{"formula": "ScAgO2", "sg": "P3m1, no. 156", "xc": "MS-PBEl", "average volume per atom [A^3/atom]": 13.6}
{"formula": "Co6NiGe2Si2", "sg": "P3m1, no. 156", "xc": "r2SCAN meta-GGA", "average volume per atom [A^3/atom]": 11.6}
{"formula": "C6H18AlCl3N2", "sg": "Pnma", "xc": "r²SCAN+D3(BJ)", "average electron effective mass [m_0]": 1.17}
{"formula": "ScNiBi2", "sg": "P4/nmm, no. 129", "case": "at 1 GPa", "xc": "DFT-LDA", "mean density of states in a window of roughly ±0.2 eV centred on EF [states/eV per atom]": 0.634}
{"formula": "Fe2Pd3Pt2Ni", "sg": "Amm2, no. 38", "case": "-1.5% uniaxial strain along [010]", "xc": "DFT (PBEsol)", "lattice constant a [Å]": 2.686, "b-axis length [Å]": 5.293, "length of lattice vector c [Å]": 15.12, "volumetric mass density [g/cm3]": 13.60, "avg. NN distance rNN [Å]": 2.573, "distance from iron to the closest atom in its first coordination shell [Å]": 2.520}
{"formula": "Bi2TlS4Cl", "sg": "C2/m", "case": "at 1.5 GPa", "xc": "HSE06 hybrid DFT", "calculated minimum direct energy gap [eV]": 2.129}
{"formula": "C15 ZrCr2", "sg": "Fd-3m", "xc": "MACE-MPA-0 (machine-learned potential)", "polycrystalline longitudinal elastic wave velocity vl [km/s]": 5.845, "vt (polycrystal) [km/s]": 2.331, "elastic Debye temperature θD [K]": 316.2}
{"formula": "KCNS", "sg": "Pbcm", "case": "+3% uniaxial strain along [100], other dimensions held", "xc": "DFT-LDA", "elastic strain energy [meV atom⁻¹]": 2.317, "σ (uniaxial, tension positive) [GPa]": 1.283}
{"formula": "YV2O6", "sg": "P-31m, no. 162", "xc": "DFT-LDA", "largest atomic spin magnetic moment [Bohr magnetons]": 0.428}
{"formula": "MgSc2GeN4", "sg": "I-42m, no. 121", "case": "-0.5% uniaxial strain along [100]", "xc": "MACE-MPA-0 (machine-learned potential)", "elastic strain energy [meV atom⁻¹]": 0.078, "σ (uniaxial, tension positive) [GPa]": -0.391}
{"formula": "NbW8", "sg": "I4/mmm, no. 139", "case": "-1.5% biaxial strain in the (001) plane", "xc": "r2SCAN meta-GGA", "mean density of states in a window of roughly ±0.2 eV centred on EF [states/eV per atom]": 0.362, "elastic strain energy [meV atom⁻¹]": 13.06, "half-trace of the in-plane stress tensor (compression negative) [GPa]": -8.813}
{"formula": "AgCuHgSnSe4", "sg": "Ama2", "xc": "SevenNet-0 (machine-learned potential)", "vt (polycrystal) [km/s]": 1.011, "elastic Debye temperature θD [K]": 113.5}
{"formula": "Rb5RhTeO2", "sg": "P4/mmm, no. 123", "case": "on the lattice of Rb5RhSeO2", "xc": "HSE06 hybrid DFT", "calculated band gap Eg [eV]": 2.53}
{"formula": "MgCd3Se3Te", "sg": "P3m1, no. 156", "xc": "DFT (PBEsol)", "bulk elastic modulus [GPa]": 47}
{"formula": "MoCoGaC", "sg": "P-6m2", "xc": "vdW-DF3-opt1", "remark": "doubtful: it includes the strain energy of another functional's geometry", "total energy with respect to the P-3m1 structure [meV atom⁻¹]": 11.06}
{"formula": "KHgCl3", "sg": "Pm-3m, no. 221", "xc": "DFT-LDA", "average volume per atom [A^3/atom]": 27.5}
{"formula": "Sc4CoAg3", "sg": "P4/mmm", "xc": "r2SCAN meta-GGA", "total magnetic moment per atom [Bohr magnetons per atom]": 0.08}
{"formula": "Co4Ga3Ge", "sg": "P4/mmm, no. 123", "xc": "OFR2", "calculated band gap Eg [eV]": 0.00}
{"formula": "BaCaMg4As4", "sg": "Cmme", "xc": "HSE06 hybrid DFT", "calculated band gap Eg [eV]": 1.03}
{"formula": "MnAl2Ge", "sg": "P6_3/mmc, no. 194", "xc": "DFT (PBEsol)", "volumetric mass density [g/cm3]": 5.295, "avg. NN distance rNN [Å]": 2.467, "lattice constant a [Å]": 4.072, "length of lattice vector c [Å]": 7.928, "average nearest-neighbor distance at the 3-coordinate Ge site [Å]": 2.351}
{"formula": "Zr4W", "sg": "I4/m, no. 87", "xc": "DFT-LDA", "average volume per atom [A^3/atom]": 20.1}
{"formula": "K2NiPbO4", "sg": "P2/m, no. 10", "case": "spins alternating (100) planes", "xc": "DFT (PBEsol)", "largest atomic spin magnetic moment [Bohr magnetons]": 1.551, "total energy minus that of the run with ferromagnetic starting moments [meV per Ni atom]": -14.35}
{"formula": "GeSe2", "sg": "P4_12_12, no. 92", "case": "+4.5% shear strain between [100] and [001]", "measured": "unstrained GeSe2 (P21/c): band gap 2.74 eV (at an unstated temperature)", "xc": "HSE06 hybrid DFT", "calculated band gap Eg [eV]": 1.96}
{"formula": "CdPb4S4Se", "sg": "R3m", "xc": "GW (G0W0@r²SCAN)", "calculated minimum direct energy gap [eV]": 0.943}